First-principles data

compound	symmetry	case	functional	remark	atomic volume [Å³ per atom]	measured
PtReS₄	P2/m, monoclinic	-	LDA	-	16.7	-
ZnPb₂S₃	P3m1, trigonal	-	MACE-MPA-0 (machine-learned potential)	-	29.5	-
PbZnPdRu	P4mm, tetragonal	(001)-plane biaxial strain: -0.8%	PET-MAD-S 1.6 (machine-learned potential)	-	16.2	-
Ga₄PAsSb₂	Cm, monoclinic	(001)-plane biaxial strain: -2%	PBE	-	25.2	-
Al2PSb	P-4m2	+2.4% uniaxial strain along [100]	PBE	-	25.4	-
LiSbS₂	R3̄m, rhombohedral	-	PBE	-	20.9	-
GaGe	F4̄3m, cubic	-	rSCAN	-	23.5	-
Hg₆VMg	P6̄m2, hexagonal	-	PBE	-	22.0	-
BiAsCr2O6	R3	-	PBE	-	12.3	-
Nb₂TaN₃	I4/mmm, tetragonal	-	r²SCAN	-	10.8	-
NiCo₂Fe	P4/mmm, tetragonal	+1% [100] uniaxial strain	PET-OMat-S (machine-learned potential)	-	11.0	-
BiRb₆As	P4/mmm, tetragonal	pressurized to 3 GPa	PBE+D3	-	35.3	-
Al₂CuPt	P3̄m1, trigonal	-	PBEsol	-	15.9	-
ordered InCl₀.₅Br₀.₅	Amm2, orthorhombic	-	PBE	-	32.9	-
SbScSe₂Te	R3m, rhombohedral	-	SevenNet-0+D3(BJ) (machine-learned potential)	doubtful: it relaxed to a cell whose proportions differ from the given one's by over 8%	26.2	-
MgCd2Zn2O5	R3m	-	MACE-MPA-0 (machine-learned potential)	-	14.1	-
ordered Sn₀.₅Ge₀.₅	Imm2, orthorhombic	-1% [010] uniaxial strain	MACE-MPA-0 (machine-learned potential)	-	29.0	-
HgPb₃Te₄	R3m, rhombohedral	-	SevenNet-0 (machine-learned potential)	-	44.4	-
β-gallium selenide	P6₃/mmc, hexagonal	(0001)-plane biaxial strain: +2.4%	r2SCAN+D3(BJ)	-	25.4	unstrained GaSe (P63/mmc): volume 24.13 Å³/atom (diffraction)
Bi₄Ga₄CdPd	C222, orthorhombic	pressurized to 4.5 GPa	PET-OMat-S (machine-learned potential)	-	24.3	-
Sn₂Ag₂Ni₃Pd	Pm, monoclinic	(010)-plane biaxial strain: +0.75%	SevenNet-0 (machine-learned potential)	-	15.7	-
Al₃Cu₂Ir	Cmmm, orthorhombic	(001)-plane biaxial strain: +3.6%	LDA	-	13.1	-
NiCo₃Si₈	Cmmm, orthorhombic	pressurized to 4 GPa	PET-MAD-S 1.6 (machine-learned potential)	-	12.3	-
B2 AlIr	-	-	LAK	-	13.5	-